Calculated properties

CaBi2HfO6 (R3), at a pressure of 8 GPa; RS-DDH; lowest photon energy hν with α ≥ 10 μm⁻¹ 4.608 eV; 589 nm reflectivity 15.26 %; index of refraction at 589 nm 2.282; extinction coefficient at 589 nm 0.000; index of refraction at 193 nm 2.985; extinction coefficient at 193 nm 1.047
CaSiF6 (R-3), under uniaxial strain of -2% in the [0001] direction; HSE06; lowest photon energy hν with α ≥ 10 μm⁻¹ 11.02 eV; 589 nm reflectivity 1.746 %; index of refraction at 589 nm 1.304; extinction coefficient at 589 nm 0.000; index of refraction at 193 nm 1.342; extinction coefficient at 193 nm 0.000
Ti2Cl3Br3 (Amm2), +1.5% biaxial strain in the (010) plane; rev-vdW-DF2; lowest photon energy hν with α ≥ 10 μm⁻¹ 0.935 eV; 589 nm reflectivity 16.15 %; index of refraction at 589 nm 2.308; extinction coefficient at 589 nm 0.257; index of refraction at 193 nm 1.619; extinction coefficient at 193 nm 1.083
Cu3AgZn2Si2Te8 (C2), +0.5% biaxial strain in the (010) plane; r²SCAN; lowest photon energy hν with α ≥ 10 μm⁻¹ 1.474 eV; 589 nm reflectivity 29.84 %; index of refraction at 589 nm 3.252; extinction coefficient at 589 nm 0.679; index of refraction at 193 nm 1.705; extinction coefficient at 193 nm 2.158
Sc3AlIn2F14 (Imm2); N12-SX; lowest photon energy hν with α ≥ 10 μm⁻¹ 5.592 eV; 589 nm reflectivity 6.217 %; index of refraction at 589 nm 1.664; extinction coefficient at 589 nm 0.000; index of refraction at 193 nm 2.170; extinction coefficient at 193 nm 0.789
ordered Sc0.625Ga0.375N (C222); HSE06; lowest photon energy hν with α ≥ 10 μm⁻¹ 3.415 eV; 589 nm reflectivity 24.22 %; index of refraction at 589 nm 2.938; extinction coefficient at 589 nm 0.000; index of refraction at 193 nm 2.840; extinction coefficient at 193 nm 1.439
NaAg3ZrSe2S2 (Cmm2); r²SCAN; lowest photon energy hν with α ≥ 10 μm⁻¹ 2.970 eV; 589 nm reflectivity 21.98 %; index of refraction at 589 nm 2.764; extinction coefficient at 589 nm 0.054; index of refraction at 193 nm 1.881; extinction coefficient at 193 nm 1.006
Ca2TeSe2 (I4/mmm); HSE06; lowest photon energy hν with α ≥ 10 μm⁻¹ 2.419 eV; 589 nm reflectivity 27.14 %; index of refraction at 589 nm 3.168; extinction coefficient at 589 nm 0.143; index of refraction at 193 nm 1.935; extinction coefficient at 193 nm 1.581
ZnGa2S2TeSe (P1); LDA; lowest photon energy hν with α ≥ 10 μm⁻¹ 2.270 eV; 589 nm reflectivity 30.94 %; index of refraction at 589 nm 3.484; extinction coefficient at 589 nm 0.267; index of refraction at 193 nm 1.822; extinction coefficient at 193 nm 2.201
kesterite Cu2ZnGeS4 (I-4), -3% uniaxial strain along [110]; TASK; lowest photon energy hν with α ≥ 10 μm⁻¹ 2.118 eV; 589 nm reflectivity 27.98 %; index of refraction at 589 nm 3.180; extinction coefficient at 589 nm 0.438; index of refraction at 193 nm 2.424; extinction coefficient at 193 nm 1.162; vs experimental value: unstrained Cu2ZnGeS4 (I-4): refractive index = 2.65 (at 886 nm, variable-angle spectroscopic ellipsometry)
Y2S3 (Fddd), in the Sc2S3 lattice; mBEEF; lowest photon energy hν with α ≥ 10 μm⁻¹ 2.661 eV; 589 nm reflectivity 23.06 %; index of refraction at 589 nm 2.848; extinction coefficient at 589 nm 0.001; index of refraction at 193 nm 2.453; extinction coefficient at 193 nm 1.367; vs experimental value: unstrained Y2S3 (P21/m): refractive index = 2.61 (at 589 nm, only one index listed)
Li3AsO4 (P-43n), (001)-plane biaxial strain: +3%, cell clamped out of plane; HSE06; lowest photon energy hν with α ≥ 10 μm⁻¹ 6.709 eV; 589 nm reflectivity 5.758 %; index of refraction at 589 nm 1.631; extinction coefficient at 589 nm 0.000; index of refraction at 193 nm 1.994; extinction coefficient at 193 nm 0.050
As4GeS8 (F-43m), at a pressure of 4.5 GPa; PBE0; lowest photon energy hν with α ≥ 10 μm⁻¹ 2.972 eV; 589 nm reflectivity 30.92 %; index of refraction at 589 nm 3.505; extinction coefficient at 589 nm 0.000; index of refraction at 193 nm 1.894; extinction coefficient at 193 nm 2.451
ordered Si0.5Ge0.5 (P-4m2), +1.5% equibiaxial strain in (100); r²SCAN; lowest photon energy hν with α ≥ 10 μm⁻¹ 2.096 eV; 589 nm reflectivity 43.93 %; index of refraction at 589 nm 4.880; extinction coefficient at 589 nm 0.488; index of refraction at 193 nm 0.931; extinction coefficient at 193 nm 2.722
BiInO3 (Pna21), +1.5% biaxial strain in the (100) plane; r²SCAN; lowest photon energy hν with α ≥ 10 μm⁻¹ 3.599 eV; 589 nm reflectivity 17.74 %; index of refraction at 589 nm 2.455; extinction coefficient at 589 nm 0.000; index of refraction at 193 nm 1.986; extinction coefficient at 193 nm 1.475
NaCd2InS4 (Pmm2); r²SCAN; lowest photon energy hν with α ≥ 10 μm⁻¹ 2.934 eV; 589 nm reflectivity 18.47 %; index of refraction at 589 nm 2.494; extinction coefficient at 589 nm 0.166; index of refraction at 193 nm 2.244; extinction coefficient at 193 nm 1.329